First-principles data

When the (110) face of mercury telluride (F4̄3m, cubic) (11.5 Å film) is calculated with r2SCAN+D3(BJ), the electron affinity is 4.30 eV. In the lab, HgTe (F-43m) shows an electron affinity of 5.5 eV.

We ran DFT (PBE) on ordered ZnS₀.₄Se₀.₂Te₀.₄ (Imm2, orthorhombic) and found that its lattice constant a is 4.116 Å, its lattice constant b is 4.117 Å, its lattice constant c is 28.70 Å, its density is 4.953 g/cm³, its mean distance to the nearest neighbour is 2.490 Å and its shortest distance between two atoms is 2.405 Å.

We ran Stillinger-Weber (force field) on zinc-blende mercury selenide and found that its bulk modulus is 52 GPa. As measured, it has a bulk modulus of 50 GPa.

When a neutral missing aluminum atom in Ga₂AlAsSb₂ (P3m1, trigonal) (24-atom cell, from the pure elements) is calculated with DFT-LDA (remark: doubtful: it includes the strain energy of another functional's geometry), the defect formation energy is 2.37 eV.

When rutile TiO2 (P42/mnm) is calculated with PBE+U+D3(BJ), the volume is 10.6 Å³ per atom. Measurements on it find a volume of 10.38 Å³/atom (diffraction).

When Al₄In₂WO₁₂ (P1, triclinic) is calculated with MACE-MPA-0+D3(BJ) (machine-learned potential), the shear modulus (Hill average) is 58.83 GPa, the Young's modulus (Hill average) is 159.3 GPa, the highest zone-centre vibration of the computed cell is 880.6 cm⁻¹, the energy of mixing from Al6WO12 and In6WO12 in the R-3 structure is 53.64 meV/atom, the Poisson's ratio (Hill average) is 0.354 and the longitudinal speed of sound in a polycrystal is 6.587 km/s.

When a neutral Cu vacancy in CuO (P42/mmc) (32-atom cell) is calculated with DFT (PBEsol), the density of states within about 0.4 eV of the Fermi level is 0.532 states/eV per atom.

When ZrTi2N3 (Immm) is calculated with rev-vdW-DF2, the energy of formation is -1.94 eV per atom.

When ordered MgGe₀.₅Sn₀.₅N₂ (Pc, monoclinic) is calculated with MACE-MPA-0 (machine-learned potential), the volume is 13.3 Å³ per atom.

When the (11-20) surface of CaGaGeH (P3m1) (8.3 Å film) is calculated with optB86b-vdW, the electron affinity is 3.67 eV.

When a (001)-oriented slab of molybdenum disilicide (about 8 Å thick, with Ge for the outermost Si) is calculated with optB86b-vdW, the density of states within about 0.2 eV of the Fermi level is 0.555 states/eV per atom.

When oxygen incorporated on the carbon sublattice (next to 2 Hf, 2 Nb and 2 Ta) in HfTaNb₂C₄ (Cmmm, orthorhombic) (25% O) is calculated with DFT (PBE), the density of states within about 0.4 eV of the Fermi level is 0.304 states/eV per atom.

We ran MACE-MPA-0 (machine-learned potential) on scandium aluminate (Cm, monoclinic) and found that its shear modulus (Hill average) is 74.39 GPa, its Young's modulus (Hill average) is 188.2 GPa, its highest zone-centre vibration of the computed cell is 769.1 cm⁻¹, its Poisson's ratio (Hill average) is 0.265, its longitudinal speed of sound in a polycrystal is 7.953 km/s and its transverse speed of sound in a polycrystal is 4.498 km/s. Experiment gives ScAlO3 (perovskite, Pnma) a shear modulus of 140 GPa (isotropic aggregate), a longitudinal speed of sound of 10.08 km/s (isotropic aggregate) and a transverse speed of sound of 5.72 km/s (isotropic aggregate value).

We ran DFT (PBEsol) on the (100) face of Sc₅InN₆ (C2/m, monoclinic) (4.8 Å film) and found that its mean distance to the nearest neighbour is 2.199 Å, its distance between the film's outermost nuclei is 3.205 Å and its shortest distance between two atoms is 2.156 Å.

When a neutral Ga interstitial in InGa3As2Sb2 (Pm) (32-atom cell, from the pure elements) is calculated with MACE-MPA-0 (machine-learned potential), the defect formation energy is 1.18 eV.

We ran DFT (r2SCAN) on Nb₃Bi (Pm3̄n, cubic) and found that its density of states within about 0.4 eV of the Fermi level is 0.592 states/eV per atom, its shear modulus (Hill average) is 69.59 GPa, its Young's modulus (Hill average) is 183.4 GPa, its elastic constant C11 is 302.5 GPa, its elastic constant C12 is 100.8 GPa and its elastic constant C44 is 54.09 GPa.